DFT results

r2SCAN+rVV10 run on Co3RuNi4Si4 (Cc) (remark: doubtful: the cells may be in different spin or electronic states, so their differences needn't come from the stated change) finished: density of states within about 0.4 eV of the Fermi energy = 0.772 states/eV per atom
GLLB-SC run on scheelite-type YVO4 (I4_1/a, #88) finished: calculated direct gap Eg,dir = 4.686 eV [experimental value: YVO4 (zircon, I41/amd): band gap = 3.8 eV (single crystal, optical absorption and reflectance)]
PBEsol run on NiGaSn2O6 (R3, #146) finished: density of states within about 0.2 eV of the Fermi energy = 0.335 states/eV per atom, spin polarisation in the vicinity of the Fermi level = -81.31 %, max. atomic spin moment ms = 1.294 Bohr magnetons
HSE06 run on Sr2UCoO6 (Fm-3m) (remark: doubtful) finished: density of states within about 0.2 eV of the Fermi energy = 0.465 states/eV per atom, spin polarisation in the vicinity of the Fermi level = -100 %
r2SCANh run on 4H-SiC (P63mc) finished: calculated direct gap Eg,dir = 4.436 eV [experimental value: SiC (cubic, F-43m): smallest direct gap = 6.0 eV (300 K)]
PET-OMat-S (machine-learned potential) run on CaLiBi (P4/nmm, #129) finished: VRH shear modulus G = 23.02 GPa, Hill-averaged Young's modulus = 55.38 GPa, C11 = 69.23 GPa, C12 = 10.99 GPa, C13 = 19.77 GPa, C33 = 43.46 GPa
PBEsol run on Cu3ZnAl2 (Imma, #74), (001) in-plane biaxial strain of -3.6%, no out-of-plane cell relaxation finished: density of states within about 0.4 eV of the Fermi energy = 0.179 states/eV per atom, E_strained − E_unstrained = 37.82 meV per atom, direction-averaged in-plane stress σip (positive for tension) = -14.38 GPa
LDA run on KPbF3 (Pm-3m) finished: electron effective mass = 0.80 m_e
MACE-MPA-0 (machine-learned potential) run on CuCd2GaS4 (I-42m, #121), uniaxially strained by -1.5% along [001], zero transverse strain finished: E_strained − E_unstrained = 1.344 meV per atom, σ_uniaxial (tensile > 0) = -1.270 GPa
HSE06 run on Na2SrSiSe4 (I-42m, #121) finished: density = 3.647 g/cc, average nearest-neighbor distance ⟨dNN⟩ = 2.529 angstrom, a = 7.506 angstrom, cell length c = 7.719 angstrom, avg. NN distance at the Sr site (18 neighbors) = 3.826 angstrom
r2SCAN run on AuCuFe2O4 (P-6m2, #187), biaxial ε∥ = +1.2%, (0001) plane finished: average volume per atom = 12.1 A^3/atom
r2SCAN+rVV10 run on WMo2S2Se2Te2 (P3m1, #156), ordering with P3m1 symmetry, 8% of pairs unlike finished: enthalpy of formation = -0.62 eV atom⁻¹
rev-vdW-DF2 run on BaIn2O4 (R-3m) finished: average volume per atom = 17.4 A^3/atom [experimental value: BaIn2O4 (P21/c): volume = 14.68 Å³/atom (diffraction)]
HSE06 run on Hf3TiO8 (Pmmm), at 3 GPa finished: calculated Eg = 3.12 eV
MACE-MPA-0 (machine-learned potential) run on Ti5Mn4Cu (P4/mmm, #123) finished: bulk modulus B = 146 GPa
SCAN0 run on KTlBa2Br6 (R3, #146) finished: calculated direct gap Eg,dir = 6.147 eV
TPSSh run on MgCd4Se5 (I-4, #82) finished: calculated direct gap Eg,dir = 1.806 eV
r2SCAN run on Hg4Zn4SeSTe6 (P1, #1) finished: a = 8.438 angstrom, lattice constant b = 8.445 angstrom, cell length c = 8.752 angstrom, density = 6.719 g/cc, average nearest-neighbor distance ⟨dNN⟩ = 2.583 angstrom, shortest Se–neighbor distance in the first coordination shell = 2.465 angstrom
GW (G₀W₀@r2SCAN) run on C3H6CrN2O6 (P21/m) finished: calculated direct gap Eg,dir = 4.005 eV
LDA run on post-perovskite Fe2O3 (Cmcm) finished: density of states within about 0.2 eV of the Fermi energy = 1.224 states/eV per atom, spin polarisation in the vicinity of the Fermi level = -47.51 %, max. atomic spin moment ms = 3.627 Bohr magnetons [experimental value: Fe2O3 (R-3c): ordered moment = 4.6 μB (for Fe)]
r2SCAN+D3(BJ) run on ZrW2MoSe3S5 (Pm, #6) finished: average volume per atom = 19.9 A^3/atom
PET-OMat-S (machine-learned potential) run on BaSrTi2O6 (P4/mmm, #123), biaxial ε∥ = +1.6%, (001) plane finished: E_strained − E_unstrained = 6.216 meV per atom, direction-averaged in-plane stress σip (positive for tension) = 4.753 GPa
HSE06 run on RuTiTaO6 (P4_2nm, #102), biaxial ε∥ = -1.5%, (001) plane finished: calculated Eg = 1.69 eV
SevenNet-l3i5 (machine-learned potential) run on MnFeAl (I4mm, #107) (remark: doubtful: it relaxed to a cell whose proportions differ from the given one's by over 8%) finished: enthalpy of formation = -0.25 eV atom⁻¹